SrNi3(CO3)4 [R32] by r²SCAN+U → volume per atom 10 Å^3/atom
Nb3VMo4 [Pmmm] by r2SCAN → volume per atom 16 Å^3/atom
ScPd4Ga3 [R-3m] by r2SCAN → volume per atom 15 Å^3/atom
β-DyAl3 by r2SCAN → volume per atom 19 Å^3/atom
Ba2Cd [I4/mmm] by r²SCAN+rVV10 → volume per atom 46 Å^3/atom [experimental value: volume 46.23 Å³/atom (diffraction)]
Zr4NbZn5 [P4/mmm] by r2SCAN → volume per atom 18 Å^3/atom
ZrTi5N6 [C2/m] by r2SCAN → volume per atom 10 Å^3/atom
La6Au5Ge [Immm] by r2SCAN → volume per atom 27 Å^3/atom
Sc3Cu [Immm] by r2SCAN → volume per atom 21 Å^3/atom
Li2AgIrCl8 [P-1] by r2SCAN → volume per atom 23 Å^3/atom
Na4CaFe4(PO4)6 [C2] by r²SCAN+U → volume per atom 12 Å^3/atom
NbV2B6 [P6/mmm] by r2SCAN → volume per atom 8 Å^3/atom
BaLaSb2S6 [P21/c] by r²SCAN+rVV10 → volume per atom 26 Å^3/atom
Ni2Pd9Cu [P4/mmm] by r2SCAN → volume per atom 14 Å^3/atom
Mg4Pd3Ga [P4/mmm] by r2SCAN → volume per atom 16 Å^3/atom
Sr6PtSb2 [P-62m] by r²SCAN+rVV10 → volume per atom 35 Å^3/atom
C11H19NO6 [P2_1] by r²SCAN+rVV10 → volume per atom 8 Å^3/atom
CuVCl4 [P2/m] by r²SCAN+U+rVV10 → volume per atom 21 Å^3/atom
Ca2Pt3AuGe4 [P-4m2] by r2SCAN → volume per atom 19 Å^3/atom
LaCuZn2Al [Imm2] by r2SCAN → volume per atom 19 Å^3/atom
MoMn2Co [Fm-3m] by r2SCAN → volume per atom 13 Å^3/atom
NbWMo4 [C2/m] by r2SCAN → volume per atom 16 Å^3/atom
La3YbCu2O8 [P4mm] by r²SCAN+U → volume per atom 14 Å^3/atom
CuNi(CN)4 [Cmcm] by r²SCAN+rVV10 → volume per atom 14 Å^3/atom
Ti2VIr [P4/mmm] by r2SCAN → volume per atom 15 Å^3/atom
Ba3Mg2In9 [Immm] by r2SCAN → volume per atom 29 Å^3/atom
CoPdSb [P4/nmm] by r2SCAN → volume per atom 16 Å^3/atom
HfZr2IrAu2Al3 [Amm2] by r2SCAN → volume per atom 18 Å^3/atom
brannerite-type ZnV2O6 [C2/m] by r2SCAN → volume per atom 11 Å^3/atom [experimental value: ZnV2O6 (C2): volume 11.07 Å³/atom (diffraction)]
Pd2Pt5Bi [Pbam] by r2SCAN → volume per atom 16 Å^3/atom
FeP2O7 [C2/m] by r²SCAN+U → volume per atom 13 Å^3/atom
Ta4NbIn [C2/m] by r2SCAN → volume per atom 19 Å^3/atom